Simulation summary

Calculations on CrNi5 (space group Cmmm, orthorhombic) (on the lattice of WNi5) with r2SCAN+rVV10 yield a density of states within about 0.2 eV of the Fermi level of 1.045 states/eV per atom, a spin polarisation near the Fermi level of 8.18 % and a largest spin moment on one atom of 2.601 μB.
With vdW-DF3-opt1, we obtain for V3Ni2 (space group I4/mmm, tetragonal) (-1% uniaxial strain along [001]) a density of states within about 0.2 eV of the Fermi level of 0.933 states/eV per atom, an energy relative to the unstrained cell of 1.245 meV/atom and a uniaxial stress, positive in tension of -3.102 GPa.
With r2SCAN+rVV10, we obtain for Mo2RhNi (space group Pmmm, orthorhombic) a density of states within about 0.2 eV of the Fermi level of 0.751 states/eV per atom and a mean Fermi velocity of 3.622 10⁵ m/s.
With optB88-vdW, we obtain for Nb3VGa2C2 (space group P3m1, trigonal) a density of states within about 0.2 eV of the Fermi level of 0.496 states/eV per atom.
Calculations on HfTiTaPd (space group P4mm) with PBEsol yield a density of states within about 0.2 eV of the Fermi level of 0.836 states/eV per atom, a mean Fermi velocity of 4.011 10⁵ m/s, a shear modulus (Hill average) of 43.62 GPa, a Young's modulus (Hill average) of 120.1 GPa, an elastic constant C11 of 189.8 GPa and an elastic constant C12 of 166.8 GPa.
With LDA, we obtain for TaWSSe3 (space group P3m1, trigonal) a density of states within about 0.2 eV of the Fermi level of 0.462 states/eV per atom.
Calculations on TaPt2S3Se3 (space group P3m1, trigonal) (-2.4% uniaxial strain along [1-100]) with r2SCAN+D3(BJ) yield a density of states within about 0.2 eV of the Fermi level of 0.228 states/eV per atom, an energy relative to the unstrained cell of 4.892 meV/atom and a uniaxial stress, positive in tension of -3.167 GPa.
Calculations on vanadium aluminum carbide (space group R-3m, rhombohedral) with PBEsol yield a density of states within about 0.2 eV of the Fermi level of 0.809 states/eV per atom, a mean Fermi velocity of 2.511 10⁵ m/s, a shear modulus (Hill average) of 74.63 GPa, a Young's modulus (Hill average) of 195.9 GPa, an elastic constant C11 of 343.4 GPa and an elastic constant C12 of 84.55 GPa. Experimentally, V2AlC (P63/mmc) has a shear modulus of 116 GPa (polycrystal, ultrasonic speeds of sound) and a Young's modulus of 277 GPa (polycrystal, sound velocity).
Calculations on Ta4NiAl (space group I422) (on the lattice of Zr4NiAl) with LDA yield a density of states within about 0.2 eV of the Fermi level of 0.987 states/eV per atom.
Calculations on SrCaIr4Ge4 (space group Cmmm, orthorhombic) with vdW-DF-C09 yield a density of states within about 0.2 eV of the Fermi level of 0.276 states/eV per atom.
Calculations on Ba2Zn4Al2SiGe (space group Amm2, orthorhombic) (-2.25% uniaxial strain along [001]) with vdW-DF3-opt2 yield a density of states within about 0.2 eV of the Fermi level of 0.387 states/eV per atom, an energy relative to the unstrained cell of 2.986 meV/atom and a uniaxial stress, positive in tension of -1.701 GPa.
With LDA, we obtain for ScPd2Ag (space group P4/mmm) (on the lattice of ScPd2Cu) a density of states within about 0.2 eV of the Fermi level of 0.246 states/eV per atom and a mean Fermi velocity of 2.905 10⁵ m/s.
With HSE06, we obtain for FeIr4 (space group R-3m, rhombohedral) a density of states within about 0.2 eV of the Fermi level of 0.620 states/eV per atom, a spin polarisation near the Fermi level of -4.49 % and a largest spin moment on one atom of 3.449 μB.
Calculations on InAl2 (space group I4/mmm, tetragonal) with PBEsol yield a density of states within about 0.2 eV of the Fermi level of 0.448 states/eV per atom, a Drude plasma energy (mean over directions) of 11.44 eV, a Drude plasma energy (in the basal plane) of 11.79 eV, a Drude plasma energy (along c) of 10.70 eV, a resistivity times mean free path, ρλ (mean over directions) of 5.775 10⁻¹⁶ Ω m² and a resistivity times mean free path, ρλ (in the basal plane) of 5.452 10⁻¹⁶ Ω m².
Calculations on RuPt2Ag (space group P4/mmm, tetragonal) with r2SCAN yield a density of states within about 0.2 eV of the Fermi level of 0.988 states/eV per atom, a mean Fermi velocity of 3.736 10⁵ m/s, a Drude plasma energy (mean over directions) of 6.141 eV, a Drude plasma energy (in the basal plane) of 6.654 eV, a Drude plasma energy (along c) of 4.957 eV and a resistivity times mean free path, ρλ (mean over directions) of 6.766 10⁻¹⁶ Ω m².
Calculations on MnFeB2 (space group Amm2, orthorhombic) (+1.5% biaxial strain in the (001) plane) with HISS yield a density of states within about 0.2 eV of the Fermi level of 0.206 states/eV per atom, a spin polarisation near the Fermi level of 14.73 %, a largest spin moment on one atom of 3.466 μB, an energy relative to the unstrained cell of 3.603 meV/atom and a mean in-plane stress, positive in tension of 4.595 GPa.
Calculations on TiNbGe (space group I4/mmm, tetragonal) with optB88-vdW yield a density of states within about 0.2 eV of the Fermi level of 0.600 states/eV per atom and an energy relative to the P-62m structure of 34.31 meV/atom.
With LDA, we obtain for LaCu2Sn3 (space group P6/mmm, hexagonal) (on the lattice of LaCu2Ga3) a density of states within about 0.2 eV of the Fermi level of 0.249 states/eV per atom.
With PBEsol, we obtain for Cd2PbZnSTe3 (space group Amm2, orthorhombic) (on the lattice of Cd2HgZnSTe3) a density of states within about 0.2 eV of the Fermi level of 0.271 states/eV per atom.
Calculations on Ti2MoNbC4 (space group P4mm) with LDA yield a density of states within about 0.2 eV of the Fermi level of 0.366 states/eV per atom.
With PBEsol, we obtain for molybdenum diarsenide (space group P6_3/mmc, hexagonal) (on the lattice of CrAs2) a density of states within about 0.2 eV of the Fermi level of 0.172 states/eV per atom.
Calculations on C15b MgCu4Sn with WC yield a density of states within about 0.2 eV of the Fermi level of 0.151 states/eV per atom.
Calculations on AlB2-type yttrium disilicide with HSE06 yield a density of states within about 0.2 eV of the Fermi level of 0.560 states/eV per atom and a mean Fermi velocity of 7.184 10⁵ m/s.
Calculations on VGe2 (space group I4/mmm) with AM05 yield a density of states within about 0.2 eV of the Fermi level of 0.421 states/eV per atom and a mean Fermi velocity of 4.855 10⁵ m/s.
With BEEF-vdW, we obtain for CdSn3Se4 (space group P4/mmm, tetragonal) (+1.5% shear strain between [100] and [001]) a density of states within about 0.2 eV of the Fermi level of 0.088 states/eV per atom, an energy relative to the unstrained cell of 0.322 meV/atom and a shear stress of 0.249 GPa.
With r2SCAN, we obtain for Sr2NiCuSb2 (space group P-6m2, hexagonal) (+2.4% biaxial strain in the (0001) plane, other dimensions held) a density of states within about 0.2 eV of the Fermi level of 0.648 states/eV per atom, an energy relative to the unstrained cell of 15.28 meV/atom and a mean in-plane stress, positive in tension of 3.656 GPa.
Calculations on MnIrRhSn (space group Pmmm) with r2SCAN (remark: not the ground state) yield a density of states within about 0.2 eV of the Fermi level of 0.335 states/eV per atom, a mean Fermi velocity of 4.109 10⁵ m/s, a spin polarisation near the Fermi level of 20.81 % and a largest spin moment on one atom of 4.143 μB.
Calculations on Pb3Ge5 (space group Pmm2, orthorhombic) with LDA yield a density of states within about 0.2 eV of the Fermi level of 0.170 states/eV per atom, a shear modulus (Hill average) of 25.81 GPa, a Young's modulus (Hill average) of 66.27 GPa, a Poisson's ratio (Hill average) of 0.284, a longitudinal speed of sound in a polycrystal of 3.375 km/s and a transverse speed of sound in a polycrystal of 1.855 km/s.
Calculations on Zr2PdNiCu2In2 (space group P-4m2, tetragonal) with PBEsol yield a density of states within about 0.2 eV of the Fermi level of 0.418 states/eV per atom, a shear modulus (Hill average) of 51.59 GPa, a Young's modulus (Hill average) of 138.4 GPa, an elastic constant C11 of 231.7 GPa, an elastic constant C12 of 76.02 GPa and an elastic constant C13 of 129.2 GPa.
Calculations on HfPdCuSn (space group F-43m, cubic) with r2SCAN+SOC yield a density of states within about 0.2 eV of the Fermi level of 0.321 states/eV per atom and a mean Fermi velocity of 7.297 10⁵ m/s.
Calculations on Hf2Se3Te (space group Cm, monoclinic) with rev-vdW-DF2 yield a density of states within about 0.2 eV of the Fermi level of 0.088 states/eV per atom.
With mBEEF, we obtain for Pb2TeSe4S2 (space group C2, monoclinic) a density of states within about 0.2 eV of the Fermi level of 0.436 states/eV per atom.